First-principles data

The (110) surface of NiSb<sub>2</sub>O<sub>4</sub> (space group P4<sub>2</sub>/mbc, no. 135) was studied in r2SCAN+U, where its ionization potential equals 6.2 eV. La23ThOTe46 (space group P1) was studied in r²SCAN, where its net magnetic moment μ equals 0.0 Bohr magnetons per atom. Within r²SCAN, Ba<sub>3</sub>Sr<sub>3</sub>Be<sub>2</sub>O<sub>8</sub> (space group R32, no. 155) is found to have a mean atomic volume of 16 Å³/atom. The (001) surface of Ca4PtGe3 (space group Imm2) was studied in r²SCAN, where its surface formation energy equals 0.6 J/m². spinel Fe<sub>2</sub>GeO<sub>4</sub> was studied in HSE, where its theoretical energy band gap equals 2.1 eV. In experiments on Fe2GeO4 (Fd-3m), the optical gap is 2.3 eV (spinel, single crystal, approximate, optical absorption edge). Within HSE06+D3, SrI<sub>2</sub> (space group P-3m1, no. 164) is found to have a net magnetic moment μ of 0.0 Bohr magnetons per atom. Bi<sub>2</sub>Mg<sub>8</sub>O<sub>11</sub> (space group P2, no. 3) was studied in r2SCAN+U, where its mean atomic volume equals 11 Å³/atom. Within PBEsol ΔSCF, scaled to measurement, Gd<sub>8</sub>Lu<sub>4</sub>Al<sub>17</sub>Si<sub>3</sub>O<sub>45</sub>N<sub>3</sub> (space group P1, no. 1) (site: Gd1) is found to have an estimated position of the lowest-energy 4f–5d absorption of trivalent cerium of 2.08 eV.